DFT (LDA) predicts that L21 TiRu2Al has a density of states within about 0.4 eV of the Fermi energy of 0.821 states/eV per atom.
PBEsol+SOC predicts that cubic MgCd2Nd (space group Fm-3m) has a density of states within about 0.4 eV of the Fermi energy of 1.708 states/eV per atom, a max. atomic spin moment m_s of 3.088 μB, a largest orbital moment magnitude on any atom of 2.526 μB and a mixing enthalpy with respect to Fm-3m Mg3Nd and Fm-3m Cd3Nd of -87.51 meV/atom.
HSEsol gives tetragonal Rh2PtAl3 (space group P4/mmm) a density of states within about 0.4 eV of the Fermi energy of 0.320 states/eV per atom.
DFT-r2SCAN predicts that SnGe (space group F-43m) has a density of states within about 0.4 eV of the Fermi energy of 0.044 states/eV per atom and a highest phonon frequency at q = 0 for the cell used in the calculation of 236.0 cm^-1.
DFT-HSE06 predicts that trigonal Ba3Fe2PbSe9 (space group P-3m1) has a density of states within about 0.4 eV of the Fermi energy of 0.263 states/eV per atom, a spin polarization around the Fermi energy of 6.85 % and a max. atomic spin moment m_s of 3.701 μB.
rev-vdW-DF2 predicts that Sr2Ca2Ru4SiGe3 (space group I4mm) (+1.6% biaxial strain in the (001) plane) has a density of states within about 0.4 eV of the Fermi energy of 0.415 states/eV per atom.
DFT-r2SCAN gives spinel MgV2O4 (space group Fd-3m) (-0.8% uniaxial deformation along [001]) (remark: not the ground state) a density of states within about 0.4 eV of the Fermi energy of 0.507 states/eV per atom, a spin polarization around the Fermi energy of 99.58 %, a max. atomic spin moment m_s of 1.646 μB, a ΔE vs. the undeformed cell of 0.064 meV/atom and a σ_uniaxial (tensile > 0) of -0.029 GPa. In the lab, MgV2O4 (Fd-3m) shows an ordered moment of 0.47 μB (for V, the component along c, at a low temperature, by neutron diffraction, on a single crystal).
rev-vdW-DF2 gives triclinic InAu2Sb (space group P1) a density of states within about 0.4 eV of the Fermi energy of 0.397 states/eV per atom.
DFT-PBEsol gives Zr2ScAl9 (space group P-3m1) a density of states within about 0.4 eV of the Fermi energy of 0.369 states/eV per atom, a VRH shear modulus G of 68.80 GPa, a VRH Young's modulus of 168.9 GPa, a highest phonon frequency at q = 0 for the cell used in the calculation of 333.9 cm^-1, a mixing enthalpy with respect to Pm-3m ScAl3 and Pm-3m ZrAl3 of -0.729 meV/atom and a Poisson's ratio (Hill) of 0.228.
DFT (LDA) predicts that tetragonal Sc2HfIn (space group P4/mmm) has a density of states within about 0.4 eV of the Fermi energy of 0.943 states/eV per atom.
r2SCAN+SOC gives Cu2HgSnSe2Te2 (space group C2) a density of states within about 0.4 eV of the Fermi energy of 0.100 states/eV per atom.
revTPSS predicts that Al3N2As (space group P3m1) has a density of states within about 0.4 eV of the Fermi energy of 0.160 states/eV per atom.
DFT-HSE06 predicts that triclinic Pt3Se6S2 (space group P1) has a density of states within about 0.4 eV of the Fermi energy of 0.263 states/eV per atom.
DFT-r2SCAN predicts that La6As3PSe2 (space group C2) has a density of states within about 0.4 eV of the Fermi energy of 0.341 states/eV per atom, a highest phonon frequency at q = 0 for the cell used in the calculation of 234.7 cm^-1 and a mixing enthalpy with respect to Immm La3As2Se and Immm La3P2Se of 0.957 meV/atom.
r2SCAN+SOC predicts that orthorhombic CaAuSb (space group Amm2) has a density of states within about 0.4 eV of the Fermi energy of 0.268 states/eV per atom.
DFT-HSE06 gives tetragonal Ag4Se3 (space group I4_1/amd) a density of states within about 0.4 eV of the Fermi energy of 0.338 states/eV per atom.